{"compound": "Al3PAs2", "space_group": "P3m1, #156", "system": "(11-20) surface, 6.0 Å thin film", "method": "HSEsol", "valence band maximum below the vacuum level [eV]": 5.9}
{"compound": "C15 HfZn2", "system": "neutral V_Zn, 24-atom host supercell, Zn-rich regime", "method": "GGA-PBE", "formation energy E_f [eV]": 1.7}
{"compound": "MgS", "space_group": "P6_3mc, #186", "system": "(10-10) surface, 10.5 Å thin film", "method": "HSE06@PBE", "valence band maximum below the vacuum level [eV]": 5.0}
{"compound": "Sb2Ge3O9", "space_group": "P6_3/m, #176", "method": "r2SCAN+D3(BJ)", "hole eff. mass (directional harmonic avg.) [m_0]": 1.522}
{"compound": "Pt8Ge3Si5", "space_group": "Pm, #6", "method": "r²SCAN", "mean density of states in a window of roughly ±0.4 eV centred on E_F [states/eV per atom]": 0.252}
{"compound": "Pb3Cd2S3Te2", "space_group": "R3m, #160", "system": "(11-20) surface, 4.2 Å thin film", "method": "GGA-PBEsol", "calculated band gap E_g [eV]": 1.7}
{"compound": "Ni12Al2BiSb", "space_group": "Fmm2", "method": "GGA-PBEsol", "unit-cell edge length a [angstrom]": 8.292, "cell length b [angstrom]": 10.41, "cell parameter along the c axis [angstrom]": 8.835}
{"compound": "GeSiO4", "space_group": "I4_1md, #109", "system": "(110) surface, 4.3 Å thin film", "method": "GGA-PBEsol", "valence band maximum below the vacuum level [eV]": 8.7}
{"compound": "chalcopyrite ZnSnAs2", "system": "(110) surface, 4.1 Å thin film", "method": "HSE", "calculated direct gap E_g,dir [eV]": 1.890, "lab value": "bulk ZnSnAs2 (chalcopyrite, I-42d): band gap = 0.73 eV (at Γ)"}
{"compound": "Al2B2SbP3", "space_group": "Fmm2, #42", "method": "MACE-MPA-0 (machine-learned potential)", "ΔH_f [eV per atom]": -0.1}
{"compound": "2H-AlN", "system": "(10-10) surface, 5.4 Å thin film", "method": "GGA-PBEsol", "valence band maximum below the vacuum level [eV]": 5.8, "lab value": "AlN (P63mc): ionisation energy = 9.5 eV (air-exposed epitaxial film, unchanged after sputter and anneal, synchrotron ARUPS)"}
{"compound": "SiP", "system": "ultrathin sheet", "method": "LDA", "CBM depth below vacuum [eV]": 4.3}
{"compound": "WReS2Te2", "space_group": "Pm, #6", "method": "GGA-PBE", "net magnetization [μ_B/atom]": 0.0}
{"compound": "Ge2Si", "space_group": "Pmn2_1, #31", "system": "neutral Si_Ge (next to 4 Ge), 24-atom host supercell", "method": "GGA-PBE", "calculated maximum gap around the Fermi energy [eV]": 0.491, "calculated E_LUMO − E_HOMO [eV]": 0.491}
{"compound": "ScBi2FeO6", "space_group": "R3, #146", "system": "Mn_Fe, on 1 of 4 sublattice sites", "method": "r²SCAN", "remark": "not the ground state", "cell spin magnetic moment [Bohr magnetons]": 19, "maximum local spin moment [Bohr magnetons]": 3.853}
{"compound": "matlockite-type PbFBr", "system": "(100) surface, 4.1 Å thin film", "method": "HSE06@PBE", "valence band maximum below the vacuum level [eV]": 7.6}
{"compound": "NiSeS", "space_group": "P2_1/c, #14", "method": "PET-OMat-S (machine-learned potential)", "remark": "without LO-TO splitting", "highest-frequency Γ mode without LO–TO splitting [cm-1]": 371}
{"compound": "Mg2ZnO3", "space_group": "P-3m1, #164", "system": "neutral V_O (next to 3 Mg and 3 Zn), supercell size: 24 atoms, reference: pure elements", "method": "GGA-PBEsol", "formation energy E_f [eV]": 5.3}
{"compound": "LaLuN2", "space_group": "P4/mmm, #123", "method": "LDA", "density [g/cm3]": 9.242, "⟨d_NN⟩ [angstrom]": 2.484, "average distance from Lu to its 6 nearest neighbors [angstrom]": 2.486, "average distance from La to its 6 nearest neighbors [angstrom]": 2.486}
{"compound": "wurtzite CdSe", "space_group": "P6_3mc, #186", "method": "GLLB-SC", "calculated band gap E_g [eV]": 1.5, "lab value": "band gap = 1.7 eV (300 K)"}
{"compound": "HfZr3O8", "space_group": "P1", "method": "GGA-PBEsol", "ΔH_f [eV per atom]": -3.6}
{"compound": "GaAl6", "space_group": "C2/m, #12", "system": "neutral V_Ga, 35-atom host supercell", "method": "GGA-PBEsol", "mean radial displacement of the defect's first coordination shell (positive outward) [angstrom]": -0.065, "maximum change in position of a host atom [angstrom]": 0.167}
{"compound": "Ga2AlN3", "space_group": "Cmc21", "system": "neutral N vacancy (site 1 of 3), 24-atom cell, from the pure elements", "method": "GGA-PBEsol", "formation energy E_f [eV]": 4.1}
{"compound": "moncheite (PtTe2)", "system": "neutral V_Te, 27-atom host supercell", "method": "PBE+D3(BJ)", "mean density of states in a window of roughly ±0.4 eV centred on E_F [states/eV per atom]": 0.418}
{"compound": "Sn3SiS8", "system": "neutral V_S (site 2 of 3) in a sheet, 24-atom host supercell", "method": "GGA-PBEsol", "remark": "doubtful", "CBM depth below vacuum [eV]": 5.3}
{"compound": "MgCd2STe2", "space_group": "I-4m2, #119", "system": "neutral Te_Cd, supercell size: 30 atoms, reference: pure elements", "method": "r²SCAN", "remark": "doubtful: it includes the strain energy of another functional's geometry", "formation energy E_f [eV]": 2.8}
{"compound": "rock-salt AgCl", "space_group": "Fm-3m", "system": "Zn substituting for Ag, 1 in 16", "method": "GGA-PBEsol", "remark": "doubtful: it includes the strain energy of another functional's geometry", "substitution energy E_sub [eV]": 0.1}
{"compound": "BiSb3SeTe5", "space_group": "Cm", "system": "As substituting for Te (site 1 of 5), 1 in 15", "method": "PBE+D3(BJ)", "unit-cell edge length a [angstrom]": 7.325, "cell length b [angstrom]": 4.219, "cell parameter along the c axis [angstrom]": 19.88, "mean distance between the dopant and its 3 nearest neighbours [angstrom]": 2.763, "volumetric strain based on volume per atom [%]": -1.939}
{"compound": "monoclinic ZrO2", "space_group": "P21/c", "system": "(001) surface, 5.3 Å film", "method": "GGA-PBEsol", "calculated band gap E_g [eV]": 3.9, "lab value": "bulk ZrO2 (P21/c): band gap = 5.5 eV"}
{"compound": "InGaPAs", "space_group": "P3m1, #156", "system": "(11-20) surface, 6.1 Å thin film", "method": "GGA-PBE", "calculated direct gap E_g,dir [eV]": 1.218}
{"compound": "InAlO3", "space_group": "R3m, #160", "system": "(11-20) surface, 8.2 Å thin film", "method": "GGA-PBE", "CBM depth below vacuum [eV]": 5.0}
{"compound": "Be2Ge2AsP3", "space_group": "Pm, #6", "method": "PET-OMat-S (machine-learned potential)", "ΔH_f [eV per atom]": -0.2}